1. A15 V3Au: PET-OMat-S (machine-learned potential) atomic volume 14.5 A^3/atom; vs measured: V3Au (Pm-3m): volume 15.57 Å³/atom (diffraction)
2. Zr3NiPdCuAl3 (P-6): PBEsol (remark: without LO-TO splitting) ω_max(Γ) 343 1/cm
3. trigonal In3Al3As2Sb4 (P3m1): optB86b-vdW atomic volume 30.4 A^3/atom
4. orthorhombic CdPbSe2 (Pmc2_1): SG4 harmonic mean of the directional hole effective masses 0.565 mₑ
5. tetragonal TaCuGeSi (P4/nmm), constrained to the HfCuGeSi lattice: MS-B86bl density of states within about 0.2 eV of the Fermi energy 0.238 states/eV per atom
6. tetragonal SrCa2NSb (P4/mmm): PBEsol (remark: doubtful: the gap is so narrow that the bands may be inverted) harmonic mean of the directional hole effective masses 0.122 mₑ
7. trigonal Ga3NPSb (P3m1), [0001], [11-20] shear strain component = +1.5%: PET-OMat-S (machine-learned potential) (remark: without LO-TO splitting) ω_max(Γ) 516 1/cm
8. triclinic Cs3RbPd2Te2Se2 (P1): r2SCAN+rVV10 (remark: doubtful: it includes the strain energy of another functional's geometry) excess enthalpy over a mechanical mixture of C2 Cs3RbPd2Te4 and C2 Cs3RbPd2Se4 15.10 meV/atom
9. tetragonal TiCr3Al2 (P4/mmm): PET-OMat-S (machine-learned potential) elastic stiffness coefficient c44 88.64 GPa, ν_VRH 0.215, speed of sound (longitudinal, polycrystalline) 6.106 km/s, shear sound speed (polycrystalline) 3.678 km/s, Debye temperature from elastic constants 499.4 K
10. Y6C3Se2S (C2/m), at 4.5 GPa: HSE06 (remark: doubtful) theoretical energy gap 0.27 eV
11. hexagonal NaBrCl2 (P6_3/mmc): PBEsol elastic stiffness coefficient c33 58.95 GPa, elastic stiffness coefficient c44 0.54 GPa, ν_VRH 0.416
12. triclinic Ta4As5P3 (P1): r2SCAN formation energy from the elements -0.61 eV atom⁻¹